Simulation summary

MACE-MPA-0 (machine-learned potential) gives BaSn2Te3 (space group P-3m1) an elastic stiffness constant C44 of 28.55 GPa, a Poisson's ratio from the Hill-averaged bulk and shear moduli of 0.269, a longitudinal wave speed cL in a polycrystal of 3.188 km/s, a speed of sound (shear waves, polycrystal) of 1.793 km/s and a Debye temperature (elastic) of 179.0 K.
PBEsol gives rhombohedral AlNaS2 (space group No. 166) a heat of formation of -0.99 eV per atom.
r2SCAN+D3(BJ) predicts that MoAs2 (space group C2/m) has an average volume per atom of 16.7 Å³ per atom. In the lab, MoAs2 (C2) shows a volume of 16.77 Å³/atom (diffraction).
HSE06 predicts that cubic Ag3Pt (space group No. 221) (-1% [001] uniaxial strain) (remark: without LO-TO splitting) has a highest-frequency Γ mode without LO–TO splitting of 175 cm⁻¹.
PET-OMat-S (machine-learned potential) predicts that 6H-SiC (space group P63mc) (at 2.5 GPa) has a Tr(κL)/3 at 300 K of 344.9 W m-1 K-1, a phonon thermal conductivity perpendicular to the c-axis at 300 K of 382.2 W m-1 K-1, a κL,c(300 K) of 270.4 W m-1 K-1 and a mean phonon thermal conductivity κph at 300 K, excluding phonon-isotope scattering of 388.5 W m-1 K-1. When SiC (6H, P63mc) is measured, the thermal conductivity is 4.9 W/(cm K), or 490 W/(m K) (293 K, doping 1e17 cm-3). When SiC (6H, P63mc) at ambient pressure is measured, the thermal conductivity is 4.9 W/(cm K) (in the basal plane, 298 K) and the thermal conductivity is 273 W/(m K) (single crystal, along c, 300 K, semi-insulating).
M06-SX predicts that Si2Sb2TeSe5 (space group P1) (at 3 GPa) has a calculated minimum vertical band gap of 1.027 eV.
rVV10 predicts that Hf2TiTe6 (space group C2/m) has a calculated band-gap energy of 0.00 eV.
SCAN+rVV10 gives monoclinic Mg6SSe5 (space group No. 12) a calculated band-gap energy of 2.52 eV.
HSE06 predicts that monoclinic Cd4ZnBeTe6 (space group No. 8) has a speed of sound (shear waves, polycrystal) of 1.821 km/s and a Debye temperature (elastic) of 191.8 K.
SG4 gives tetragonal Au4Sc (space group No. 87) (+2.4% [110] uniaxial strain) an average volume per atom of 17.3 Å³ per atom.
PBEsol predicts that FeSi-type ruthenium monosilicide ([110] axis strained by +1%, remaining dimensions unchanged) has a softest optical mode frequency at q = 0 (negative if unstable) of 162.0 cm⁻¹.
HSE06 gives rhombohedral ordered Ga0.6Al0.4P0.4Sb0.6 (space group No. 160) ((0001) plane strained biaxially by +1%, remaining dimensions unchanged) (remark: without LO-TO splitting) a highest-frequency Γ mode without LO–TO splitting of 386 cm⁻¹.
PBEsol predicts that MgPb2Ge2S5 (space group R3m) has an average volume per atom of 21.4 Å³ per atom.
r2SCAN gives monoclinic Zn2Sb2O7 (space group No. 15) an average volume per atom of 14.2 Å³ per atom.
PBEsol predicts that tetragonal Cu2MoMg (space group No. 123) (remark: without LO-TO splitting) has a highest-frequency Γ mode without LO–TO splitting of 268 cm⁻¹.
TM predicts that hexagonal NaBC (space group No. 194) (+1.5% biaxial strain parallel to (0001)) has an E_strain of 6.983 meV/atom and a direction-averaged in-plane stress σip (positive for tension) of 7.771 GPa.